Simulation summary

| Formula | Space group | Method | Remark | Result | lab value |
|---|---|---|---|---|---|
| tetragonal potassium manganese phosphide KMnP | No. 129 | r2SCAN+rVV10 | - | maximum local moment m_max 3.88 μB; μ0M 0.00 T; energy gain of the FM state over the most stable alternative spin configuration -679 meV per magnetic atom | ordered moment = 3.96 μB (powder, for Mn, 12 K, neutron diffraction) |
| tetragonal TcCs2NCl5 | No. 107 | r2SCAN+rVV10 | - | maximum local moment m_max 0.42 μB; μ0M 0.00 T; energy gain of the FM state over the most stable alternative spin configuration -6 meV per magnetic atom | - |
| Ni2GaO4 | Imma | r2SCAN+U | - | maximum local moment m_max 1.73 μB; μ0M 0.17 T; absolute value of the spin polarization at EF 100 %; energy gain of the FM state over the most stable alternative spin configuration -26.9 meV per magnetic atom | - |
| Na2AgF4 | Cmce | r²SCAN | - | maximum local moment m_max 0.36 μB; μ0M 0.00 T; absolute value of the spin polarization at EF 0.0 %; energy gain of the FM state over the most stable alternative spin configuration -25 meV per magnetic atom | - |
| Li2CrCl4 | C2/m | r2SCAN+U | - | maximum local moment m_max 3.45 μB; μ0M 0.00 T; energy gain of the FM state over the most stable alternative spin configuration -8 meV per magnetic atom | - |
| monoclinic CeBa2SbO6 | No. 12 | r²SCAN | the magnetic order is undecided | maximum local moment m_max 0.92 μB; μ0M 0.07 T; energy gain of the FM state over the most stable alternative spin configuration 0.0 meV per magnetic atom | - |
| tetragonal Mn2NaSbTe | No. 109 | r²SCAN | - | maximum local moment m_max 4.18 μB; μ0M 0.00 T; energy gain of the FM state over the most stable alternative spin configuration -344.2 meV per magnetic atom | - |
| monoclinic copper oxide Cu9O10 | No. 10 | r²SCAN | the magnetic order is undecided | maximum local moment m_max 0.58 μB; μ0M 0.16 T; absolute value of the spin polarization at EF 96 % | - |
| tetragonal Ni2Mn2GeAs | No. 115 | GGA-PBE | - | maximum local moment m_max 3.28 μB; μ0M 0.93 T; absolute value of the spin polarization at EF 99 %; energy gain of the FM state over the most stable alternative spin configuration 134 meV per magnetic atom | - |
| monoclinic bismuth ferrite (BiFeO3) | No. 8 | r2SCAN+U | - | maximum local moment m_max 3.84 μB; μ0M 0.00 T; energy gain of the FM state over the most stable alternative spin configuration -49 meV per magnetic atom | BiFeO3 (R3c): ordered moment = 3.8 μB (for Fe, approximate), saturation magnetisation = 0.01488 T (film, 298 K, weak ferromagnetism, maximum field 2387 kA/m) |
| tetragonal VNF | No. 84 | GGA-PBE | - | maximum local moment m_max 0.86 μB; μ0M 0.35 T; absolute value of the spin polarization at EF 100 %; energy gain of the FM state over the most stable alternative spin configuration 3 meV per magnetic atom | - |
| Na2RuSbO6 | R-3 | HSE | - | maximum local moment m_max 1.56 μB; μ0M 0.00 T; energy gain of the FM state over the most stable alternative spin configuration -159 meV per magnetic atom | - |
| FeCrWO6 | P-421m | PBE+U | - | maximum local moment m_max 3.89 μB; μ0M 0.00 T; energy gain of the FM state over the most stable alternative spin configuration -71 meV per magnetic atom | - |
| NaRuO3 | Im-3 | r²SCAN | - | maximum local moment m_max 1.30 μB; μ0M 0.00 T; energy gain of the FM state over the most stable alternative spin configuration -146 meV per magnetic atom | - |
| tetragonal copper manganese telluride Cu2Mn3Te4 | No. 121 | r2SCAN+rVV10 | the magnetic order is undecided | maximum local moment m_max 4.23 μB; μ0M 0.00 T; energy gain of the FM state over the most stable alternative spin configuration -243 meV per magnetic atom | - |
| cubic GdPd intermetallic | No. 221 | r²SCAN | - | maximum local moment m_max 7.12 μB; μ0M 0.00 T; absolute value of the spin polarization at EF 0.0 %; energy gain of the FM state over the most stable alternative spin configuration -4.8 meV per magnetic atom | GdPd (CrB type, Cmcm): saturation magnetisation = 2.02 T (polycrystal, 3.95 K, vibrating sample magnetometer) |